r²SCAN+rVV10 run on VScAsSe2 [R3m, no. 160] (remark: the magnetic order is undecided) finished: site magnetic moment (max.) = 1.47 μB, saturation magnetization = 0.00 T, Fermi-level spin polarization magnitude = 0.00 %
r2SCAN run on RhNiFe4 [P4/mmm, no. 123] finished: site magnetic moment (max.) = 3.10 μB, saturation magnetization = 2.16 T, Fermi-level spin polarization magnitude = 71 %, min(E_non-FM) − EFM = 87 meV per magnetic atom
r2SCAN run on RuMn3N [Pm-3m, no. 221] finished: site magnetic moment (max.) = 3.05 μB, saturation magnetization = 0.00 T, Fermi-level spin polarization magnitude = 0.00 %, min(E_non-FM) − EFM = -204 meV per magnetic atom
r2SCAN run on Ta6Ni7 [R-3m] finished: site magnetic moment (max.) = 0.50 μB, saturation magnetization = 0.00 T, Fermi-level spin polarization magnitude = 0.00 %, min(E_non-FM) − EFM = -4.1 meV per magnetic atom
HSE06 run on V3Mg4O7 [R-3, no. 148] finished: site magnetic moment (max.) = 2.19 μB, saturation magnetization = 0.00 T, min(E_non-FM) − EFM = -244 meV per magnetic atom
r2SCAN run on LuMoGe [Amm2] finished: site magnetic moment (max.) = 0.80 μB, saturation magnetization = 0.00 T, Fermi-level spin polarization magnitude = 0.00 %, min(E_non-FM) − EFM = -7 meV per magnetic atom
r2SCAN run on Pt4Ta3C [Cmcm, no. 63] (remark: the magnetic order is undecided) finished: site magnetic moment (max.) = 0.20 μB, saturation magnetization = 0.01 T, Fermi-level spin polarization magnitude = 6 %, min(E_non-FM) − EFM = 0.0 meV per magnetic atom
r2SCAN run on CoMo2S4 [C2/m] finished: site magnetic moment (max.) = 1.89 μB, saturation magnetization = 0.00 T, Fermi-level spin polarization magnitude = 0.00 %, min(E_non-FM) − EFM = -9 meV per magnetic atom; vs experimental value: CoMo2S4 (Cc): ordered moment 2.14 μB (for Co, at a low temperature, by neutron diffraction, on a powder)
HSEsol run on Cu2CoGeS4 [I-42m] finished: site magnetic moment (max.) = 2.46 μB, saturation magnetization = 0.00 T, min(E_non-FM) − EFM = -11 meV per magnetic atom
r2SCAN run on LiTi4V3N8 [R-3m] finished: site magnetic moment (max.) = 1.30 μB, saturation magnetization = 0.00 T, Fermi-level spin polarization magnitude = 0.00 %, min(E_non-FM) − EFM = -91 meV per magnetic atom
r2SCAN run on CoGaAl [P4mm] finished: site magnetic moment (max.) = 0.72 μB, saturation magnetization = 0.00 T, Fermi-level spin polarization magnitude = 3 %, min(E_non-FM) − EFM = -12 meV per magnetic atom
r2SCAN run on V2Ta4CaSr6O21 [C2, no. 5] finished: site magnetic moment (max.) = 0.72 μB, saturation magnetization = 0.00 T, min(E_non-FM) − EFM = -2 meV per magnetic atom